{"formula": "NaCl-type SrS", "xc": "r2SCAN meta-GGA", "calculated smallest direct gap [eV]": 3.314, "lab value": "smallest direct gap 4.83 eV (NaCl structure, 2 K, at X)"}
{"formula": "2H-WTe2", "xc": "HSE06@PBE", "calculated smallest direct gap [eV]": 1.423}
{"formula": "Nb2SeS3Br4", "sg": "Cm", "case": "2D form, N = 3 layers", "xc": "r2SCAN+rVV10", "calculated smallest direct gap [eV]": 1.494}
{"formula": "ordered Cd0.5Hg0.5Te (11-20) surface", "sg": "R3m", "case": "film 9.2 angstroms in thickness", "xc": "HSE06 hybrid DFT", "calculated smallest direct gap [eV]": 1.645}
{"formula": "Sn2GeSe6", "sg": "C2/m", "case": "2D form, 1 layer thick", "xc": "vdW-DF-cx", "calculated smallest direct gap [eV]": 0.345}
{"formula": "ordered Sc0.5In0.5N", "sg": "P3m1", "xc": "DFT (PBEsol)", "calculated smallest direct gap [eV]": 1.454}
{"formula": "CdCl2", "sg": "R-3m", "case": "2D form, 1 layer thick", "xc": "HSE06 hybrid DFT", "calculated smallest direct gap [eV]": 5.156, "lab value": "bulk CdCl2 (R-3m): band gap 6.4 eV (single crystal, near-normal-incidence reflectance)"}
{"formula": "InSc2N3", "sg": "P3m1", "xc": "HSE06 hybrid DFT", "calculated smallest direct gap [eV]": 2.892}
{"formula": "α-MoO3", "sg": "Pnma", "case": "sheet, 2 layers", "xc": "DFT (PBE)", "calculated smallest direct gap [eV]": 2.571, "lab value": "MoO3 (orthorhombic alpha-MoO3, Pnma): smallest direct gap 3.2 eV (nanostructure, diffuse reflectance spectroscopy)"}
{"formula": "Mg2Ti3O8 (100) surface", "sg": "C2/m", "case": "film 4.9 angstroms in thickness", "xc": "DFT (PBEsol)", "calculated smallest direct gap [eV]": 2.778}
{"formula": "orthorhombic GeSe", "case": "2D form, N = 4 layers", "xc": "rev-vdW-DF2", "calculated smallest direct gap [eV]": 0.872, "lab value": "GeSe (Pnma): smallest direct gap 1.52 eV (nanostructure, 4 layers, diffuse reflectance)"}
{"formula": "GeSb2Te4", "sg": "R3m", "case": "2D form, N = 2 layers", "xc": "HSE06 hybrid DFT", "remark": "doubtful: the gap is so narrow that the bands may be crossed or inverted", "calculated smallest direct gap [eV]": 0.158}